compound, space group, case, method, remark, cell volume per atom [Å³ per atom], expt.
HfTaZr, P4/nmm, -, PBEsol, -, 20.2, -
Fe11Si5, Pm-3m, -, PBEsol, -, 10.4, -
Co4NiSi9W, R3m, -1.2% uniaxial deformation along [1-100], MACE-MPA-0 (machine-learned potential), -, 13.3, -
CdHgMgS3, C222_1, -, SG4, -, 24.2, -
NiPt3, P4/mmm, -0.8% uniaxial deformation along [001], EAM (force field), -, 13.8, -
B4Cr3, Immm, P = 4 GPa, r2SCAN, -, 7.8, B4Cr3 (Immm) at ambient pressure: volume = 8.20 Å³/atom (diffraction)
La2Zr2O7 (lanthanum zirconate), Fd-3m, "biaxial ε_∥ = +2.4%, (111) plane", PET-OMat-S (machine-learned potential), -, 15.0, unstrained La2Zr2O7 (Fd-3m): volume = 14.35 Å³/atom (diffraction)
Nb2O8TiW, Cmmm, -, PBEsol, -, 11.2, -
La4OPb2, I4/mmm, -1.2% uniaxial deformation along [100], r2SCAN, -, 30.3, -
B4CoFe2La2Pt, C222, +0.75% uniaxial deformation along [001], PBEsol, -, 13.7, -
Au3Ni4Si, P4/mmm, P = 9 GPa, PET-OMat-S (machine-learned potential), -, 12.8, -
ordered Mg0.5Cd0.25Zn0.25S, Cm, ordered Cm structure, PET-OMat-S (machine-learned potential), -, 23.1, -
Nb5Si3 (pentaniobium trisilicide), I4/mcm, +3% uniaxial deformation along [100], HSE06, -, 16.2, unstrained Nb5Si3 (I4/mcm): volume = 15.91 Å³/atom (diffraction)
PtNi2Ge4, R-3m, -, HSE06, -, 15.2, -
BiInS2, C2/m, -, PBEsol, -, 25.3, -
CaCo2Sn2, I4/mmm, -, PET-OMat-S (machine-learned potential), -, 20.3, -
C18H10F2N2O4, P-1, at 1 GPa, vdW-DF3-opt1, -, 9.2, "C18H10F2N2O4 (P-1) at ambient pressure: volume = 10.92 Å³/atom (293 K, diffraction)"
GaGeMn, P4/nmm, "biaxial ε_∥ = -2%, (001) plane", PBEsol, -, 14.1, -
Co4Ge2Si2Zr3, Immm, -, HISS, -, 14.0, -
CuGa2Ir4Mn, P4/mmm, -, LDA, not the ground state, 13.0, -
YIr2Ge2, P4/nmm, -, r2SCAN, -, 17.7, -
AsN5Sc6, P31m, "biaxial ε_∥ = +1%, (0001) plane", HSE06, -, 15.8, -
CGa2Y4, I4/mmm, -, SevenNet-l3i5 (machine-learned potential), doubtful: it relaxed to a cell whose proportions differ from the given one's by over 8%, 24.4, -
AsBaO3, Fm-3m, -, HSE06, -, 12.9, -
RhSn2, Cmce, "biaxial ε_∥ = -1%, (010) plane", HSE06, -, 20.0, unstrained RhSn2 (I4/mcm): volume = 19.37 Å³/atom (diffraction)
CdSnS, Cmcm, at 1 GPa, rev-vdW-DF2, -, 24.1, -
InBi (indium bismuthide), P-6m2, +2% uniaxial deformation along [0001], r2SCAN, -, 30.1, unstrained InBi (P4/nmm): volume = 29.88 Å³/atom (diffraction)
Co7Mo3NbW2, R3m, "biaxial ε_∥ = -2.4%, (0001) plane", r2SCAN, -, 12.6, -
C3Si2V, Cm, -, PBEsol, -, 10.8, -
CsHg2P, I4_1/amd, -, PBEsol, -, 43.3, -
AlPd2Zr, P6_3/mmc, -, r2SCAN, -, 17.1, -
CdAl4Sb4Se, R3m, -, PET-MAD-S 1.6 (machine-learned potential), -, 29.4, -